First-principles data

We ran r²SCAN on tetragonal FeRu2V5 (space group I4/mmm, #139) (-2% [001] uniaxial strain) and found that its a-axis length is 4.179 Å, its lattice parameter c is 11.59 Å, its ρ is 8.412 g/cm3, its ⟨dNN⟩ is 2.522 Å, its smallest first-neighbour distance of vanadium is 2.510 Å and its distance from V to its farthest first-shell neighbor is 3.014 Å. When orthorhombic BrCN (space group Pmmn, #59) is calculated with LDA, the conduction-band effective mass is 0.71 m0. We ran r²SCAN on hexagonal ordered Hf2CTe0.5Se0.5 (space group P-6m2, #187) and found that its electronic DOS in a window of about ±0.2 eV centered on the Fermi energy is 0.183 states/eV per atom, its isotropic shear modulus μ (Hill approximation) is 112.5 GPa, its E_Hill is 273.1 GPa, its elastic stiffness coefficient c11 is 293.7 GPa, its elastic stiffness coefficient c12 is 81.07 GPa and its elastic stiffness coefficient c13 is 92.73 GPa. We ran r²SCAN on tetragonal BaHSe2Y (space group P4/mmm, #123) and found that its bulk modulus B is 51 GPa. We ran HISS+SOC on rhombohedral Te4Ti3 (space group R-3, #148) (+1% isotropic strain within the (0001) plane) and found that its total energy per atom referenced to zero strain is 0.791 meV/atom and its average in-plane stress (σxx + σyy)/2 (tensile > 0) is 0.473 GPa. We ran LAK on SbTeO (space group I4/mmm) and found that its formation energy per atom is -0.54 eV per atom. We ran PBEsol on cubic MgNi7 (space group Fm-3m, #225) and found that its electronic DOS in a window of about ±0.2 eV centered on the Fermi energy is 1.263 states/eV per atom, its spin polarization near EF is -63.28 %, its largest on-site spin moment is 0.440 μB, its MCA energy (positive for easy-axis anisotropy) is 0.000 meV/atom, its MAE per unit volume (positive for easy-axis anisotropy) is 0.000 MJ/m³ and its local orbital moment on the most magnetic species is 0.032 μB. We ran PET-OMAD-S (machine-learned potential) on YTiZrIr2 (space group I-4m2) and found that its lowest Γ-point phonon frequency excluding acoustic modes (imaginary reported as negative) is 79.60 cm-1. When rhombohedral Co3IrNb2 (space group R-3m, #166) is calculated with MS-B86bl, the volume is 13.2 A^3/atom. We ran r²SCAN on orthorhombic CO2 (carbon dioxide) (space group Pbcn, #60) and found that its conduction-band effective mass is 0.72 m0. When tetragonal AgReO4 (silver(I) perrhenate) (space group I41cd, #110) is calculated with MVS, the computed bandgap energy is 2.94 eV. When tetragonal Nb5V4W (space group P4/mmm, #123) is calculated with r²SCAN, the volume is 16.0 A^3/atom. We ran PBEsol on ZnCdMnNbO6 (space group P1) (spins alternating (100) planes) and found that its net spin moment is 0.00 μB/atom. We ran PBEsol on Ba2CPNIBr (space group Pm) (remark: doubtful) and found that its hole effective mass (harmonic mean over directions) is 1.806 m0. We ran r2SCAN+D3(BJ) on triclinic C2H4FNS (space group P-1, #2) (1 GPa) and found that its volume is 10.2 A^3/atom. We ran PET-MAD-S 1.6 (machine-learned potential) on tetragonal ordered Hf0.5Ti0.5Tl2Al3 (space group I-42m, #121) and found that its volume is 20.4 A^3/atom. When rhombohedral C4Cr2Hf3N (space group R3m, #160) is calculated with r²SCAN, the net spin moment is 0.47 μB/atom. We ran SCAN0 on Ca2ZnNSb (space group P21/m) (-0.5% biaxial strain in the (100) plane) and found that its computed bandgap energy is 1.65 eV. We ran PET-OMat-S (machine-learned potential) on trigonal Ge2Pd2Ru5Si2 (space group P3m1, #156) and found that its elastic stiffness coefficient c44 is 19.96 GPa, its Poisson's ratio (Voigt–Reuss–Hill average) is 0.414, its polycrystalline longitudinal sound velocity is 4.899 km/s, its polycrystalline shear wave velocity is 1.880 km/s and its Debye temperature from elastic constants is 257.5 K. Experiment gives unstrained BiVO4 (I41/amd) a volume of 14.63 Å³/atom (diffraction). When tetragonal zircon BiVO4 (space group I41/amd) (-1.6% biaxial strain in the (100) plane) is calculated with r²SCAN, the volume is 14.1 A^3/atom. We ran PBEsol+DMFT on cubic AuInTi6 (space group Pm-3, #200) (1.5 GPa) and found that its largest long-lived d-shell local moment in the paramagnetic state is 0.197 μB, its largest unscreened (instantaneous) d-shell local moment is 1.674 μB and its effective mass enhancement is 1.232. Experiment gives unstrained Ag2GeS4Sr (tetragonal, I-42m) a density of 4.688 g/cm³ (calculated from X-ray cell). When orthorhombic Ag2GeS4Sr (space group Pmn21, #31) (+3% isotropic strain within the (100) plane) is calculated with HSE06, the a-axis length is 8.850 Å, the length of lattice vector b is 6.854 Å, the lattice parameter c is 6.688 Å, the ρ is 4.128 g/cm3, the ⟨dNN⟩ is 2.391 Å and the smallest first-neighbour distance of sulfur is 2.207 Å. We ran r²SCAN on cubic CuHf3 (space group Pm-3m, #221) and found that its volume is 19.2 A^3/atom. We ran r²SCAN on Nb3Ta2Mo2 (space group R-3m) and found that its elastic stiffness coefficient c33 is 311.5 GPa, its elastic stiffness coefficient c44 is 74.16 GPa, its Poisson's ratio (Voigt–Reuss–Hill average) is 0.389, its polycrystalline longitudinal sound velocity is 4.888 km/s, its polycrystalline shear wave velocity is 2.086 km/s and its Debye temperature from elastic constants is 271.8 K. When hexagonal Al2CoSn (space group P63/mmc, #194) is calculated with SevenNet-l3i5 (machine-learned potential) (remark: without LO-TO splitting), the ω_max(Γ) is 334 cm-1. We ran SCAN+rVV10 on tetragonal ordered CsCaAs0.5Sb0.5 (space group P4mm, #99) (remark: doubtful) and found that its hole effective mass (harmonic mean over directions) is 3.159 m0. We ran WC on monoclinic MoRu2 (space group C2/m, #12) (+3% [100] uniaxial strain) and found that its electronic DOS in a window of about ±0.2 eV centered on the Fermi energy is 0.850 states/eV per atom. When rhombohedral Ba2Ge6MgN6O6 (space group R-3, #148) is calculated with PBEsol, the formation energy per atom is -1.11 eV per atom. We ran rMS-RPBEl on orthorhombic Ge4NiPt (space group P21212, #18) and found that its volume is 16.5 A^3/atom. When monoclinic FeNi4Pd4 (space group C2/m, #12) (-1% isotropic strain within the (100) plane) is calculated with PBEsol, the net spin moment is 0.77 μB/atom. We ran r²SCAN on orthorhombic CuNiPd4Sn2 (space group Pmmm, #47) (+4.5% shear, axes [010] and [001]) and found that its ⟨dNN⟩ is 2.682 Å, its smallest first-neighbour distance of nickel is 2.637 Å and its distance from Ni to its farthest first-shell neighbor is 2.802 Å. When monoclinic HfPt2S8V (space group P2/m, #10) is calculated with r2SCAN+D3(BJ) (remark: doubtful: it includes the strain energy of another functional's geometry), the formation energy per atom is -0.90 eV per atom.